formula, symmetry, case, functional, remark, result, experiment
Bi2OS2, P4/nmm, -, DFT-r2SCAN, -, high-frequency dielectric constant ε∞ (r2SCAN) 13.17, -
K2 P2 Sn1, Ibam, -, r2SCAN+rVV10, -, bulk modulus B 26 GPa, -
La2 Ni1 O4, Immm, -, r2SCAN+U, -, net spin moment 0.00 μB per atom, -
calcite-type vanadium borate, -, -, r2SCAN+U+rVV10, -, calculated Eg^dir 1.19 eV, -
N1 Ni3 Zn1, Cmcm, -, DFT-r2SCAN, -, formation energy per atom -0.08 eV/atom, -
ZnBe3Se4, P3m1, carriers: holes, "a thermal average over PBEsol's bands (fitted to HSE06's, with spin-orbit coupling)", -, hole conductivity effective mass (HSE06 bands) 0.586 m_e, -
Mn2NiGa2B2, P2/m, -, DFT-r2SCAN, -, volume 10.5 Å³ per atom, -
CuIn2AsTe2, I-4m2, -, r2SCAN+rVV10, -, bulk modulus B 55 GPa, -
Cr5 Na9 O10, P-3m1, "wavelength: 633, thickness: 10", DFT-r2SCAN, -, minimum ħω_p over polarizations 0.00 eV; second-largest principal plasma energy ħω_p as a fraction of the largest 0.99; spectral width of the transparent region above the lowest plasmon frequency 1.08 eV; reflectance at 633 nm 39 %; plasmonic figure of merit −ε′/ε″ at 633 nm 0.00; CIELAB lightness 44, -
In3 S4, P3m1, -, DFT-PBEsol, -, volume 22.7 Å³ per atom, In3 S4 (Fd-3m): volume 22.02 Å³/atom (diffraction)
Pb4Hf3TiO12, Pc, -, DFT-r2SCAN, -, high-frequency dielectric constant ε∞ (r2SCAN) 5.59, -
Ca1 P1 S1 Y1, R3m, -, r2SCAN+rVV10, -, net spin moment 0.00 μB per atom, -
Ge1 Sb1 Te1, P3m1, -, HSEsol, -, net spin moment 0.00 μB per atom, -
Hg1 Pd3 Zr2, P4mm, -, DFT-r2SCAN, -, density 10.75 g cm⁻³; energy relative to the most stable decomposition products -26 meV per atom; DOS(EF) 0.47 per eV per atom, -
Mg11Zn(NO3)2(OH)14F8, P1, -, r2SCAN+rVV10, -, G 22 GPa; Young's modulus 57 GPa, -
CuB3P2S2, P-4m2, (001) surface, DFT-r2SCAN, -, surface energy per unit area 1.23 J/m2, -
Ni3V2O8, Cmce, (131) surface, r2SCAN+U, -, surface energy per unit area 1.12 J/m2, -
NaAgSnS3, Cc, -, DFT-r2SCAN, -, G 9 GPa; Young's modulus 25 GPa, -
Ca2 Cu1 N6 Ta3, R-3m, -, r2SCAN+rVV10, -, density 8.84 g cm⁻³; energy relative to the most stable decomposition products 108 meV per atom; cohesion energy 6.44 eV/atom; DOS(EF) 0.30 per eV per atom, -
Al2 As5 Cu1 Si2, P1, -, DD-RSH-CAM with spin-orbit coupling, -, calculated bandgap 1.47 eV, -
Ge2As2Se5, P-3m1, -, TASK, -, calculated bandgap 0.65 eV, -
C1 N4 V5, P-6m2, -, isotropic Eliashberg theory in PBEsol, -, isotropic Eliashberg Tc 0.0 K, -
Ir2Pt3P10, P21/c, (001) surface, DFT-r2SCAN, -, surface energy per unit area 1.87 J/m2, -
ordered CuMg2.5Cd1.5I9, P321, (10-10) slab, r2SCAN+rVV10, perhaps lowered by a distortion, surface energy per unit area 0.20 J/m2, -